Simulation summary

compound  symmetry  system  method  remark  mean atomic volume [Å³/atom]  experimental value
Ga4AsP3  I-42m  -  r2SCAN-L  -  21  -
CsBiN  C2/m  -1% (010) biaxial strain  HSE  doubtful: it relaxed to a cell whose proportions differ from the given one's by over 8%  41  -
YTe$_{2}$  P4/nmm  -  LDA  -  28  -
Cs$_{2}$MgI$_{2}$Cl$_{2}$  I4/mmm  -1.5% axial strain in the [100] direction  SCAN+rVV10  -  36  -
CdPbGeO4  Pmc21  +0.8% biaxial strain in the (100) plane  HSEsol+SOC  -  14  -
Ba$_{3}$MgO  Pm$\bar{3}$m  -1% (001) biaxial strain  SCAN  -  35  -
ordered InSe$_{0.75}$S$_{0.25}$  R3m  +1% (0001) biaxial strain  LDA  -  28  -
zinc-blende HgSe  F-43m  -  r²SCAN  -  30  volume = 27.98 Å³/atom (diffraction)
YNi$_{2}$Ga$_{2}$C  P4/mmm  -  HSE  -  14  -
Mg$_{4}$IrCu$_{3}$  P4/mmm  -  r2SCAN+SOC  -  15  -
ZnSb$_{2}$  Immm  -  GGA-PBEsol  -  24  -
Rb$_{2}$LiIrBr$_{6}$  P$\bar{3}$m1  -2.4% (11$\bar{2}$0) biaxial strain  PET-OMat-S (machine-learned potential)  -  31  -
In$_{5}$AlP$_{4}$As$_{2}$  P3m1  +0.8% (0001) biaxial strain  PET-MAD-S 1.6 (machine-learned potential)  -  26  -
Cu2ZnI4  I-42m  -  GGA-PBEsol  -  30  -
ordered CuZn$_{0.5}$Cd$_{0.5}$VO$_{4}$  C2/m  -  r²SCAN  -  12  -
SrYAgSe$_{3}$  Cmcm  -  r2SCAN+rVV10  -  25  -